trigonal ditungsten carbide (W2C) [No. 162] by r²SCAN → total magnetic moment per atom 0.00 μ_B/atom
hexagonal GdReN3 [No. 194] by r²SCAN → formation energy from the elements -0.57 eV/atom
trigonal KGaF3 [No. 164] by r2SCAN+rVV10 → average volume per atom 19.0 Å3/atom
orthorhombic LaRh2B2 [No. 70] by r²SCAN → average volume per atom 15.1 Å3/atom
orthorhombic YPtIn [No. 62], NM calculation by r²SCAN → bulk modulus B 109 GPa
tetragonal TlTaO3 [No. 99] by r²SCAN → total magnetic moment per atom 0.00 μ_B/atom
rhombohedral CsAs4O6Cl [No. 166] by DD-r2SCANH with spin-orbit coupling → calculated E_g 6.14 eV
tetragonal ZrVF6 [No. 123] by r2SCAN+U → average volume per atom 17.1 Å3/atom; vs experiment: ZrVF6 (Fm-3m): volume 16.74 Å³/atom (diffraction)
InGeI3 [Pnma] by r2SCAN+rVV10 → total magnetic moment per atom 0.00 μ_B/atom
DyMg7 [Im-3m] by GGA-PBE (remark: 4f levels left out) → calculated E_g 0.00 eV
monoclinic SrCuCrF7 [No. 15] by r²SCAN → density 3.99 g cm⁻³, crystal binding energy relative to isolated atoms 4.57 eV/atom
tetragonal sodium orthogermanate (Na4GeO4) [No. 82] by a learned potential, on a structure that the potential relaxed and DFT didn't → volume after relaxation with a machine-learning interatomic potential instead of DFT 16.32 Å3/atom, MLFF formation energy E_form of the MLFF-optimised structure without DFT re-optimisation -1.798 eV/atom, machine-learned force field energy above the hull of competing phases (MLFF-optimised geometry, not optimised by DFT) 181 meV per atom
Pb2(BO3)I [P321] by GGA-PBE → formation energy from the elements -1.57 eV/atom
Cs2PbCdF6 [Fm-3m] by PBE0 → formation energy from the elements -2.58 eV/atom
monoclinic Tl4U3O11 [No. 12] by r²SCAN → density 8.69 g cm⁻³, crystal binding energy relative to isolated atoms 5.58 eV/atom
CaBi3 [P63/mmc] by r²SCAN → calculated E_g 0.00 eV; vs experiment: CaBi3 (phase not stated): band gap 0 eV (a metal, no gap)